rocksalt ScN (001) surface in #225, 4.5 Å thick film | r2SCAN meta-GGA | theoretical energy gap: 0.85 eV; vs observed: bulk ScN (Fm-3m): band gap = 0.9 eV
Li3LaPSb in P3m1 | PET-MAD-S 1.6 (machine-learned potential) | average volume per atom: 20.4 A^3/atom
SnO2 in #137 | r2SCAN meta-GGA | theoretical energy gap: 1.33 eV; vs observed: SnO2 (tetragonal): band gap = 3.6 eV (bulk value)
TaNb2C3 in #10 | r2SCAN meta-GGA | average DOS within approximately ±0.4 eV of the Fermi level: 0.331 states/eV per atom
HfNi4As2 in P42/mnm, (001) surface, 7.5 Å film | revPBE (remark: doubtful: it includes the strain energy of another functional's geometry) | surface energy σ: 1.46 J m-2
Re2CrMoO12, two-dimensional crystal | AM05 | average DOS within approximately ±0.4 eV of the Fermi level: 0.180 states/eV per atom | spin polarization P close to the Fermi level: 12.65 %
In3AlGaAsSb4 in #8 | DFT (PBE) | energy of mixing ΔE_mix (reference states: In3Al2AsSb4 and In3Ga2AsSb4, both in space group Cm): -5.447 meV atom⁻¹
Fe2GaAs in #4 | DFT-LDA | shortest interatomic contact: 2.286 Å
LaMnRuSi2 (100) surface in #119, 6.1 Å thick film | DFT (PBEsol) | mean nearest-neighbour (NN) spacing: 2.509 Å | film thickness (nucleus to nucleus): 4.169 Å | shortest interatomic contact: 2.304 Å
Ba4Bi3 in #220, Sb-on-Bi substitution, on 1 of 12 sublattice sites | r2SCAN meta-GGA | energy of substitution: -0.26 eV
MgCdTe2 (11-20) surface in #160, 11.4 Å thick film | PBEsol+D3(BJ) | conduction band minimum below the vacuum level: 3.81 eV
TaTiSi2, thin (010)-oriented layer, ca. 10 Å thick, in the ordered crystal's own setting, outermost Ta sites occupied by Hf | DFT-LDA | work function φ: 4.04 eV
Zn2TeSe in #5 | PET-OMAD-S+D3(BJ) (machine-learned potential) | average volume per atom: 24.3 A^3/atom
Hf2ZrS4Te2, neutral Te on the Hf site in a sheet, 36-site supercell | HSE06@PBE | conduction band minimum below the vacuum level: 4.49 eV
willemite-II Si3N4, neutral Si vacancy, 28-site supercell, μ_Si at the Si-rich limit | PBEsol+D3 (remark: doubtful: it includes the strain energy of another functional's geometry) | E_form: 10.67 eV
TaP in #109 | SCAN | theoretical energy gap: 0.00 eV; vs observed: band gap = 0 eV (metallic, no gap)
Mg5HgSTe5 in #8 | DFT (PBE) | theoretical energy gap: 1.59 eV
rammelsbergite (NiAs2) in Pnnm, (001) surface, 8.8 Å film | DFT (PBEsol) | average DOS within approximately ±0.2 eV of the Fermi level: 0.490 states/eV per atom
HfTiO4 in #47 | vdW-DF-cx (remark: doubtful: it includes the strain energy of another functional's geometry) | enthalpy of formation: -3.41 eV/atom; vs observed: HfTiO4 (orthorhombic alpha-PbO2 type, disordered, Pbcn): formation enthalpy = -2034 kJ/mol (powder, 298 K, oxide-melt solution calorimetry with tabulated oxide enthalpies)
WGeSi in I4mm, (110) surface, 13.8 Å film | rev-vdW-DF2 | work function φ: 4.64 eV
In2SnSiO7 in #8 | DFT (PBEsol) | average volume per atom: 13.3 A^3/atom
SnSiC2 in #115 | PBE+rVV10L (remark: doubtful: it includes the strain energy of another functional's geometry) | energy of mixing ΔE_mix (reference states: SiC and SnC, both in space group F-43m): 105.3 meV atom⁻¹
Sc4GaN5 in #12 | DFT-LDA | theoretical energy gap: 0.36 eV
AgGaO2 (110) surface in #122, 5.4 Å thick film | DFT (PBEsol) | valence band maximum below the vacuum level: 6.01 eV